DFT results

orthorhombic tin monoselenide (space group Pnma), freestanding sheet, 1 layer by HSE06@PBE (remark: doubtful: the k-points may have missed a band edge, or a crossing of bands) => calculated energy gap 1.5 eV [measured: SnSe (alpha phase, Pnma): band gap 1.4 eV (few layers, film, 6 layers, 4.2 K, scanning tunneling spectroscopy)]
monoclinic silicon dioxide (space group Cc), (010) facet, 8.7 Å film by DFT-PBEsol => calculated energy gap 1.7 eV [measured: bulk SiO2 (amorphous, fused silica): band gap 9.0 eV (298 K)]
monoclinic Ti2Mo3 (space group C2/m), (100) facet, 6.3 Å film by DFT (LDA) => calculated energy gap 0.0 eV
AuAsP2Se7 (space group C2) by DFT-HSE06 => calculated energy gap 1.1 eV
HfZrSSe3 (space group C2/m) by rev-vdW-DF2 => calculated energy gap 0.2 eV
HfSn2, (0001) film, about 13 Å thick, with Pb for the outermost Sn by DFT-PBE => calculated energy gap 0.0 eV
orthorhombic Fe3Ni (space group Cmmm), (010) facet, 3.9 Å film by optB86b-vdW => calculated energy gap 0.0 eV
rhombohedral ordered Zn0.5Hg0.5S0.5Se0.5 (space group R3m), (11-20) facet, 8.1 Å film by PBE0@PBE => calculated energy gap 2.8 eV
zinc-blende ZnS (space group F-43m) by DFT-PBEsol => calculated energy gap 2.1 eV [measured: band gap 3.54 eV (zincblende, 300 K, direct)]
LiH (space group Fm-3m), (110) surface, 14.2 Å film by DFT-HSE06 => calculated energy gap 4.1 eV
cubic carbon (space group Fd-3m), (111) facet, 10.3 Å film, hydrogen-capped by HSE06@PBE => calculated energy gap 3.5 eV [measured: bulk C (diamond, Fd-3m): band gap 5.5 eV]
monoclinic ordered SnS0.5Se1.5 (space group Pc), freestanding sheet, 1 layer by DFT-r2SCAN => calculated energy gap 1.3 eV